With DFT-r2SCAN, we obtain for Mg2HgZn3Te6 in P3m1 (remark: without LO-TO splitting) an ω$_{max}$(Γ) of 287 cm⁻¹.

With PET-OMat-S (machine-learned potential), we obtain for ScCu4In in F-43m (+1.6% uniaxial strain along [001]) (remark: without LO-TO splitting) an ω$_{max}$(Γ) of 292 cm⁻¹.

With MACE-MPA-0 (machine-learned potential), we obtain for Co3 Ru1 Sr8 in Pm$\bar{3}$m, #221 (remark: without LO-TO splitting) an ω$_{max}$(Γ) of 115 cm⁻¹.

Calculations on Ga4 O7 Sr1 in C2/c, #15 (+1.5% strain applied along the [010] axis) with DFT-PBEsol (remark: without LO-TO splitting) yield an ω$_{max}$(Γ) of 793 cm⁻¹.

With DFT-PBEsol, we obtain for InAlPAs in Pmm2 (remark: without LO-TO splitting) an ω$_{max}$(Γ) of 404 cm⁻¹.

With DFT-PBEsol, we obtain for K2 O8 Pb1 Se2 in R$\bar{3}$m, #166 ((11$\bar{2}$0) biaxial strain, ε = -2.4%) (remark: without LO-TO splitting) an ω$_{max}$(Γ) of 884 cm⁻¹.

Calculations on As2 Ba1 Ca2 in P$\bar{3}$m1, #164 with DFT-r2SCAN (remark: without LO-TO splitting) yield an ω$_{max}$(Γ) of 208 cm⁻¹.

Calculations on Hf1 Mg1 Pt1 Zn1 in F$\bar{4}$3m, #216 (under an applied pressure of 5 GPa) with optPBE-vdW (remark: without LO-TO splitting) yield an ω$_{max}$(Γ) of 274 cm⁻¹.

Calculations on C4 Hg1 Mg1 N4 S4 in I$\bar{4}$, #82 (lattice parameters set to CdHgC$_{4}$N$_{4}$S$_{4}$ values) with DFT-r2SCAN (remark: without LO-TO splitting) yield an ω$_{max}$(Γ) of 2198 cm⁻¹.

With DFT-r2SCAN, we obtain for Al1 N1 in F$\bar{4}$3m, #216 (+1.5% strain applied along the [111] axis) (remark: without LO-TO splitting) an ω$_{max}$(Γ) of 662 cm⁻¹. In the lab, Al1 N1 (F-43m) shows a highest zone-centre phonon of 646 cm⁻¹ (film, infrared spectroscopic ellipsometry).

With PET-OMAD-S (machine-learned potential), we obtain for C3 Ti1 V1 W1 in P3m1, #156 (remark: without LO-TO splitting) an ω$_{max}$(Γ) of 685 cm⁻¹.

With PET-OMAD-S (machine-learned potential), we obtain for Ba1 P4 in P2$_{1}$/c, #14 (remark: doubtful: it relaxed to a cell whose proportions differ from the given one's by over 8%; without LO-TO splitting) an ω$_{max}$(Γ) of 453 cm⁻¹.

Calculations on Nb1 Os3 in Pm$\bar{3}$m, #221 with N12 (remark: without LO-TO splitting) yield an ω$_{max}$(Γ) of 182 cm⁻¹.

Calculations on Al8 As5 Sb3 in R3m, #160 with DFT-r2SCAN (remark: without LO-TO splitting) yield an ω$_{max}$(Γ) of 380 cm⁻¹.

With MACE-MPA-0 (machine-learned potential), we obtain for Hf2W2CN2 in Imm2 (remark: without LO-TO splitting) an ω$_{max}$(Γ) of 568 cm⁻¹.

With DFT-PBEsol, we obtain for Al2 Mo1 Ni1 in Fm$\bar{3}$m, #225 (remark: without LO-TO splitting) an ω$_{max}$(Γ) of 329 cm⁻¹.

Calculations on MgO in P42/mnm with DFT-PBEsol (remark: without LO-TO splitting) yield an ω$_{max}$(Γ) of 603 cm⁻¹. Experimentally, MgO (rocksalt, Fm-3m) has a highest zone-centre phonon of 396 cm⁻¹ (single crystal, 300 K, infrared spectroscopic ellipsometry).

Calculations on Mg2 S1 Te1 in P3m1, #156 with CAM-B3LYP (remark: without LO-TO splitting) yield an ω$_{max}$(Γ) of 346 cm⁻¹.

With SevenNet-l3i5 (machine-learned potential), we obtain for Cu2HgSiSeS2Te in Cm (-0.5% uniaxial strain along [100]) (remark: without LO-TO splitting) an ω$_{max}$(Γ) of 449 cm⁻¹.

With rVV10, we obtain for TiSnPtSe6 in P3m1 (+3.6% biaxial strain in the (0001) plane) (remark: without LO-TO splitting) an ω$_{max}$(Γ) of 225 cm⁻¹.

With DFT-PBEsol, we obtain for Cl6 Hg1 Pb1 in R$\bar{3}$, #148 (lattice parameters set to HgSnCl$_{6}$ values) (remark: without LO-TO splitting) an ω$_{max}$(Γ) of 263 cm⁻¹.

With DFT-PBEsol, we obtain for Ru1 Te1 Ti1 in F$\bar{4}$3m, #216 (remark: without LO-TO splitting) an ω$_{max}$(Γ) of 235 cm⁻¹.

Calculations on Al3 Pd1 Pt2 in P4/mmm, #123 with DFT-HSE06 (remark: without LO-TO splitting) yield an ω$_{max}$(Γ) of 322 cm⁻¹.

With SOGGA11, we obtain for CrAs2 in P63/mmc (remark: without LO-TO splitting) an ω$_{max}$(Γ) of 384 cm⁻¹.

With DFT-PBEsol, we obtain for B2 C2 Mg1 in Pnnm, #58 (under an applied pressure of 15 GPa) (remark: without LO-TO splitting) an ω$_{max}$(Γ) of 1213 cm⁻¹.

With PET-MAD-S 1.6 (machine-learned potential), we obtain for MgZrZn in P4/nmm (+2.4% biaxial strain in the (001) plane) (remark: without LO-TO splitting) an ω$_{max}$(Γ) of 253 cm⁻¹.

With DFT-PBEsol, we obtain for Ag5Al3 in P4/mmm (remark: without LO-TO splitting) an ω$_{max}$(Γ) of 274 cm⁻¹.

Calculations on Ag5 Nb1 in P4/mmm, #123 with HISS (remark: without LO-TO splitting) yield an ω$_{max}$(Γ) of 181 cm⁻¹.

With Stillinger-Weber (force field), we obtain for Hg1 Te5 Zn4 in R3m, #160 (under an applied pressure of 0.5 GPa) (remark: without LO-TO splitting) an ω$_{max}$(Γ) of 278 cm⁻¹.

Calculations on Cd3 Hg1 Te4 in R3m, #160 with DFT (LDA) (remark: without LO-TO splitting) yield an ω$_{max}$(Γ) of 164 cm⁻¹.

With DFT-PBEsol, we obtain for C2 Cd1 Ni1 O6 in R$\bar{3}$, #148 (remark: without LO-TO splitting) an ω$_{max}$(Γ) of 1401 cm⁻¹.

With DFT-PBEsol, we obtain for Hf1 In4 Ta1 in P4/mmm, #123 (+2% biaxial strain parallel to (001), zero out-of-plane strain) (remark: without LO-TO splitting) an ω$_{max}$(Γ) of 162 cm⁻¹.